Simulation summary

formula  space group  system  theory  result  measured
Fe3CoMnNi  P4mm  +3.6% shear strain between [001] and [110]  MEAM (force field)  energy difference ΔE with respect to the unstrained lattice 3.551 meV per atom; shearing stress 2.725 GPa  -
monoclinic elemental selenium  C2/m, #12  at 1 GPa  PBE+D3(BJ)  mean Fermi speed 7.182 10⁵ m/s  -
defect chalcopyrite HgGa2S4  I-4  +1% uniaxial strain along [001]  HSE06@PBE  calculated band-gap energy 2.68 eV  unstrained HgGa2S4 (I-4): band gap = 2.84 eV
rhombohedral Al1 As1 Ga1 Sb1  R3m, #160  +3% biaxial strain in the (0001) plane  HSE06@PBE  calculated lowest direct band-gap energy E_dir 0.751 eV  -